First-principles data

MgCd2SnO4 (space group Amm2), -1% uniaxial strain along [010] by r²SCAN+D3(BJ) -> cell length a 3.728 Å, b lattice parameter 6.824 Å, lattice parameter c 9.282 Å, density ρ 6.074 g/cm^3, mean NN distance 2.046 Å, shortest Mg–neighbor distance in the first coordination shell 1.941 Å
Ba3Cr2O8 (space group R-3m) by GGA-PBE -> cell length a 5.817 Å, lattice parameter c 21.59 Å, density ρ 5.071 g/cm^3, mean NN distance 1.935 Å [experimental value: a = 5.757, c = 21.388 Å (diffraction), density 5.25 g/cm³ (hexagonal, 298 K)]
orthorhombic HfZr<sub>2</sub>O<sub>6</sub> (space group Immm) by GGA-PBEsol -> cell length a 3.572 Å, b lattice parameter 5.052 Å, lattice parameter c 10.71 Å, density ρ 7.848 g/cm^3, mean NN distance 2.180 Å
trigonal ordered In<sub>0.25</sub>Ga<sub>0.75</sub>Sb (space group P3m1), under biaxial strain of +1.5% in the (0001) plane by GGA-PBEsol -> cell length a 4.448 Å, lattice parameter c 14.36 Å, density ρ 5.476 g/cm^3, mean NN distance 2.683 Å, shortest Ga–neighbor distance in the first coordination shell 2.657 Å, largest Ga–ligand distance in the first coordination shell 2.699 Å
Hf2Ti3Mo3N8 (space group Pm) by GGA-PBE -> cell length a 6.087 Å, b lattice parameter 3.048 Å, lattice parameter c 9.048 Å, density ρ 8.905 g/cm^3, mean NN distance 2.113 Å, conventional unit-cell parameter β 90.22 deg
Li2MnSiO4 (space group Fmm2), +0.5% biaxial strain in the (100) plane by GGA-PBEsol -> cell length a 6.216 Å, b lattice parameter 6.279 Å, lattice parameter c 8.542 Å, density ρ 3.205 g/cm^3, mean NN distance 1.777 Å, shortest O–neighbor distance in the first coordination shell 1.653 Å
rhombohedral ZrW<sub>3</sub>TiC<sub>5</sub> (space group R3m), P = 3 GPa by GGA-PBEsol -> cell length a 3.103 Å, lattice parameter c 37.86 Å, density ρ 11.85 g/cm^3, mean NN distance 2.170 Å, shortest W–neighbor distance in the first coordination shell 2.155 Å, largest W–ligand distance in the first coordination shell 2.188 Å
tetragonal W<sub>5</sub>Mo<sub>2</sub> (space group I4/mmm), under biaxial strain of -1.2% in the (001) plane by GGA-PBE -> cell length a 3.140 Å, lattice parameter c 22.46 Å, density ρ 16.66 g/cm^3, mean NN distance 2.737 Å, shortest W–neighbor distance in the first coordination shell 2.735 Å, largest W–ligand distance in the first coordination shell 2.746 Å
tetragonal Cr<sub>4</sub>MnFeB<sub>4</sub> (space group P4/m), uniaxial strain ∥ [001]: +0.75% by GGA-PBEsol -> cell length a 5.437 Å, lattice parameter c 2.901 Å, density ρ 7.010 g/cm^3, mean NN distance 2.021 Å, shortest B–neighbor distance in the first coordination shell 1.802 Å, largest B–ligand distance in the first coordination shell 1.802 Å
monoclinic ordered Ge<sub>1.5</sub>Si<sub>1.5</sub>N<sub>4</sub> (space group Pm) by GGA-PBE -> cell length a 7.866 Å, b lattice parameter 3.014 Å, lattice parameter c 7.896 Å, density ρ 4.230 g/cm^3, mean NN distance 1.771 Å, conventional unit-cell parameter β 119.7 deg
Y2Sc2Al3N7 (space group R-3m), +3.6% biaxial strain in the (0001) plane by GGA-PBE -> cell length a 3.277 Å, lattice parameter c 53.12 Å, density ρ 4.505 g/cm^3, mean NN distance 2.250 Å, shortest Sc–neighbor distance in the first coordination shell 2.283 Å, largest Sc–ligand distance in the first coordination shell 2.295 Å
monoclinic scandium aluminate (space group C2/c), P = 8 GPa by r²SCAN -> cell length a 8.670 Å, b lattice parameter 5.086 Å, lattice parameter c 5.020 Å, density ρ 4.382 g/cm^3, mean NN distance 1.887 Å, shortest Al–neighbor distance in the first coordination shell 1.849 Å [experimental value: ScAlO3 (perovskite, Pnma) at ambient pressure: density 4.28 g/cm³]
rhombohedral ordered PdSe<sub>0.75</sub>S<sub>1.25</sub> (space group R3) by r²SCAN -> cell length a 8.575 Å, lattice parameter c 10.43 Å, density ρ 6.173 g/cm^3, mean NN distance 2.276 Å, shortest Se–neighbor distance in the first coordination shell 2.213 Å, largest Se–ligand distance in the first coordination shell 2.213 Å
Sr2SiCO6 (space group R32), +2% biaxial strain in the (0001) plane by GGA-PBE -> cell length a 5.585 Å, lattice parameter c 17.77 Å, density ρ 3.232 g/cm^3, mean NN distance 1.658 Å, shortest Sr–neighbor distance in the first coordination shell 2.517 Å, largest Sr–ligand distance in the first coordination shell 2.632 Å
monoclinic InGaScAlO<sub>6</sub> (space group Cm), under biaxial strain of +1.5% in the (001) plane by GGA-PBE -> cell length a 13.19 Å, b lattice parameter 3.248 Å, lattice parameter c 5.961 Å, density ρ 4.691 g/cm^3, mean NN distance 1.888 Å, shortest Sc–neighbor distance in the first coordination shell 2.052 Å
orthorhombic Li<sub>2</sub>FeRh<sub>2</sub>C<sub>2</sub> (space group Pbam) by GGA-PBE -> cell length a 5.956 Å, b lattice parameter 8.681 Å, lattice parameter c 2.692 Å
orthorhombic ordered Hf<sub>0.75</sub>Ti<sub>0.25</sub>N (space group Pmm2) by r²SCAN -> cell length a 3.093 Å, b lattice parameter 5.351 Å, lattice parameter c 5.349 Å, density ρ 11.99 g/cm^3, mean NN distance 2.220 Å, shortest Ti–neighbor distance in the first coordination shell 2.210 Å
alpha-tantalum hemicarbide (space group P-3m1), under biaxial strain of -2.4% in the (0001) plane by GGA-PBEsol -> cell length a 3.023 Å, lattice parameter c 4.995 Å, density ρ 15.71 g/cm^3, mean NN distance 2.158 Å, shortest C–neighbor distance in the first coordination shell 2.158 Å, largest C–ligand distance in the first coordination shell 2.158 Å [experimental value: unstrained Ta2C (P-3m1): a = 3.097, c = 4.94 Å, density 15.1 g/cm³ (298 K)]
monoclinic Dy<sub>2</sub>CoGe<sub>2</sub> (space group C2/m) by GGA-PBE -> cell length a 10.45 Å, b lattice parameter 4.189 Å, lattice parameter c 10.20 Å, conventional unit-cell parameter β 117.6 deg
tetragonal SrCaRu<sub>2</sub>O<sub>6</sub> (space group I-42m) by GGA-PBEsol -> cell length a 5.427 Å, lattice parameter c 7.870 Å, density ρ 6.101 g/cm^3, mean NN distance 2.067 Å
monoclinic Hf<sub>2</sub>Zr<sub>5</sub>N<sub>7</sub> (space group C2/m) by GGA-PBEsol -> cell length a 10.66 Å, b lattice parameter 3.206 Å, lattice parameter c 9.615 Å, density ρ 9.259 g/cm^3, mean NN distance 2.247 Å, conventional unit-cell parameter β 95.78 deg
tetragonal Zr<sub>2</sub>OsCu (space group P4/mmm), uniaxial strain ∥ [110]: +1.6% by GGA-PBE -> cell length a 3.279 Å, lattice parameter c 6.597 Å, density ρ 10.21 g/cm^3, mean NN distance 2.824 Å, shortest Cu–neighbor distance in the first coordination shell 2.830 Å, largest Cu–ligand distance in the first coordination shell 2.869 Å
trigonal GaAl<sub>2</sub>P<sub>3</sub> (space group P3m1) by GGA-PBE -> cell length a 3.894 Å, lattice parameter c 9.534 Å, density ρ 2.873 g/cm^3, mean NN distance 2.382 Å
Ta3CN2 (space group Amm2) by GGA-PBE -> cell length a 2.935 Å, b lattice parameter 9.233 Å, lattice parameter c 5.222 Å, density ρ 13.68 g/cm^3, mean NN distance 2.103 Å, shortest Ta–neighbor distance in the first coordination shell 2.050 Å